Computed values

dysprosium silver antimonide (DyAgSb2) (space group P4/nmm); DFT (PBE) (remark: 4f moments left out); total magnetic moment per atom: 0.00 Bohr magnetons per atom [lab value: saturation moment per atom 2.525 μB (in a saturating field, in the basal plane, 2 K, magnetisation)]
strontium manganese oxide (Sr4MnO5) (space group R3m); r²SCAN+U; E_form: -2.76 eV atom⁻¹
Cl4 O3 S1 Se1 (space group P-3); r²SCAN+D4; total magnetic moment per atom: 0.00 Bohr magnetons per atom
ScMnCo2 intermetallic (space group Fm-3m); DFT (PBE); total magnetic moment per atom: 1.08 Bohr magnetons per atom